LiOH·H$_2$O (space group C2/m)
functional: HSE
calculated band-gap energy: 6.6 eV

Tl$_2$TeBr$_6$ (space group I4/m)
functional: HSE
calculated band-gap energy: 2.7 eV
experiment: Tl2TeBr6 (P4/mnc): optical gap = 2.06 eV (optical)

LaIrH$_6$ (space group R$\bar{3}$m)
functional: HSE
calculated band-gap energy: 3.6 eV

TlPbBrCl$_2$ (space group Cmcm)
functional: G0W0 with spin-orbit coupling
calculated band-gap energy: 3.6 eV

KSb$_2$O$_3$Br (space group R3m)
functional: HSE
calculated band-gap energy: 4.0 eV

Ra$_5$SbSe$_4$ (space group C2/m)
functional: r²SCAN
calculated band-gap energy: 0.1 eV

KScTe$_2$ (space group R$\bar{3}$m)
functional: HSE
calculated band-gap energy: 1.6 eV

RbAgS (space group P$\bar{6}$m2)
functional: an optimally tuned hybrid with spin-orbit coupling
calculated band-gap energy: 1.8 eV

yttrium oxide bromide (YOBr) (space group P4/nmm)
functional: r2SCAN+D4
calculated band-gap energy: 5.0 eV

Lu3O3(BO3) (space group C2/m)
functional: HSE
calculated band-gap energy: 6.0 eV

IrPSe (space group P213)
functional: HSE06+D3
calculated band-gap energy: 2.1 eV

Li$_2$Ga$_3$ (space group R$\bar{3}$m)
functional: r²SCAN
calculated band-gap energy: 0.0 eV

lutetium sesquiselenide (Lu$_2$Se$_3$) (space group Pbcn)
functional: HSE
calculated band-gap energy: 2.5 eV

Li$_{10}$Be$_2$O$_7$ (space group C2)
functional: GGA-PBE
calculated band-gap energy: 5.1 eV

ZrTiSe$_4$ (space group P2/m)
functional: HSE
calculated band-gap energy: 0.4 eV

TlCaScF$_6$ (space group F$\bar{4}$3m)
functional: r2SCAN0
calculated band-gap energy: 7.8 eV